DFT results

At the r²SCAN level, Y3Fe5O12 (yttrium iron oxide) [No. 230] shows a bulk modulus B_0 of 165 GPa. Experiment gives it a bulk modulus of 163.97 GPa (garnet, cubic, 293 K, adiabatic, from single-crystal elastic constants, ultrasonic pulse).
According to r²SCAN, Cu2CdSnTe2S2 [No. 5] has a net magnetization of 0.0 μ_B/atom.
At the r2SCAN+rVV10 level, Ba8AuBi5 intermetallic [No. 82] shows a formation energy of -1.1 eV per atom.
According to r²SCAN, Pr3SnN [Pm-3m] has a bulk modulus B_0 of 82 GPa.
According to r²SCAN, the (20-21) surface plane of Tb3Pt2In3 intermetallic [No. 189] has a surface energy γ of 1.1 J/m2.
At the r2SCAN+U level, NiTiO3 [R3c] shows a max. atomic moment of 1.67 Bohr magnetons, a magnetic polarization J of 0.00 T and a magnetic energy difference ΔE = E_other − E_FM (lowest-energy other order) of -7 meV per magnetic atom. Experimentally, NiTiO3 (ilmenite, R-3) has an ordered moment of 2.25 μB (for Ni). Experimentally, NiTiO3 (R-3) has a saturation moment per atom of 0.446 μB (in a saturating field, 1.5 K, pulsed-field magnetisation).
According to r²SCAN, the (10-11) surface of Hf3SnN2 [P63/mmc] has a surface energy γ of 1.6 J/m2.
According to r²SCAN, interstitial S in Pt13B2 [P-1] has a volume change on inserting one S atom of 17.2 Å^3 and a net cell magnetic moment change ΔM for one added S atom of 0.00 Bohr magnetons.
At the r2SCANh level, Cu16Cd7PdO32 [I-4] shows a calculated bandgap of 0.5 eV.
According to r2SCAN+rVV10, Sr4ZrN4 (strontium zirconium nitride) [No. 2] has a density ρ of 4.71 g/cm^3, an E_hull (compound itself excluded from the hull) of -44 meV per atom and a cohesive energy per atom of 4.84 eV per atom.
According to r2SCAN+rVV10, CsSbI4 [No. 15] has a V/N of 47 Å³ per atom.
At the r²SCAN level, PrNiB4 [I4/mmm] (remark: 4f moments left out) shows a net magnetization of 0.0 μ_B/atom.
At the r²SCAN level, L12 Fe3Ge shows a formation energy of -0.1 eV per atom.
According to r²SCAN, L21 Ni2ZrSn has a formation energy of -0.5 eV per atom.
At the r²SCAN level, Mg3V2O8 (magnesium vanadium oxide) [No. 64] shows a ⟨ħω_LO⟩ of 81 meV.
At the r²SCAN level, Sc6CN2 [No. 12] (remark: 86% if the elements aren't told apart) shows a percentage of total facet area from the dominant form in the equilibrium morphology of 57 %.
According to r2SCAN+rVV10, SrAg2SiS4 [No. 121] has a formation energy of -1.0 eV per atom.
At the r²SCAN level, Cu8Ga7MoO16 (copper gallium molybdenum oxide) [No. 1] (remark: the magnetic order is undecided) shows a max. atomic moment of 1.00 Bohr magnetons, a magnetic polarization J of 0.07 T, a magnitude of the spin polarization at the Fermi level of 57 % and a magnetic energy difference ΔE = E_other − E_FM (lowest-energy other order) of -1 meV per magnetic atom.
According to HSE06, SiO2 [No. 72] has a calculated direct band gap of 7.82 eV. Experiment gives SiO2 (P42/mnm) an optical gap of 8.75 eV (single crystal, 290 K, optical absorption threshold).
According to r²SCAN, chalcopyrite-type CuPN2 (no spin) has a V/N of 10 Å³ per atom.
At the r²SCAN level, Mn5Al6 [Immm] shows a V/N of 14 Å³ per atom.
At the r²SCAN level, the (001) surface plane of Hf5N4 (hafnium nitride) [No. 87] shows a workfunction of 2.7 eV.
At the r²SCAN level, Sc2Pt3Si5 (scandium platinum silicide) [No. 36] shows a formation energy of -0.9 eV per atom.
According to r²SCAN, the (10-1) surface of Nd2CuTe4 [P21] has a workfunction of 5.3 eV.